With DFT (PBEsol), we obtain for Mn3NbZn8 (P3m1) an average DOS within approximately ±0.4 eV of the Fermi level of 0.541 states/eV per atom, a spin polarization near the Fermi level of -45.70 % and a maximum site-projected spin moment of 3.397 μB.

Calculations on YSc3Sb3Te (Imma) with DFT (r2SCAN) yield an average DOS within approximately ±0.4 eV of the Fermi level of 0.352 states/eV per atom and a total-energy difference E − E(ordered Amm2) of 14.09 meV/atom.

With DFT (r2SCAN), we obtain for monoclinic RbAg₂TlSe₂ (C2/m, no. 12) a hole effective mass (harmonic mean over directions) of 0.463 m_e and an E − E(P-3m1 order, 25% unlike pairs) of 10.24 meV/atom.

Calculations on monoclinic Ag₂CO₃ (+2% uniaxial strain along [001], other dimensions held) with hybrid DFT (HSE06) yield a computed energy gap of 2.1 eV. Experiment gives unstrained Ag2CO3 (monoclinic, P21/m) a band gap of 2.36 eV (powder, UV-vis diffuse reflectance).

Calculations on NbMo3SSe7 (P3m1) (+1.6% biaxial strain in the (0001) plane) with rVV10 yield an average DOS within approximately ±0.4 eV of the Fermi level of 0.251 states/eV per atom, an E_strain of 6.449 meV/atom and a mean in-plane stress (negative in compression) of 2.946 GPa.

Calculations on monoclinic C₁₈H₈S₄ (P2₁/c, no. 14) with HSE06+D3 yield a lattice parameter a of 5.903 angstrom, a lattice parameter b of 7.931 angstrom, a c-axis length of 31.03 angstrom, a theoretical density of 1.613 g/cc, a mean nearest-neighbor separation of 1.268 angstrom and a conventional-cell β of 91.96 degrees. As measured, it has a = 5.913, b = 7.854, c = 31.094 Å (single crystal, 296 K, single-crystal X-ray diffraction, on the paper's own axes).

With GW (G₀W₀@HSE06), we obtain for cubic TeF₆ (Im-3m, no. 229) (at 6 GPa) a computed energy gap of 11.0 eV.

Calculations on tetragonal BaSrMg₂Si₂ (P4mm, no. 99) (-3.6% uniaxial strain along [100], other dimensions held) with DFT (r2SCAN) yield an average DOS within approximately ±0.2 eV of the Fermi level of 0.069 states/eV per atom, an E_strain of 10.76 meV/atom and a uniaxial normal stress (compression negative) of -3.582 GPa.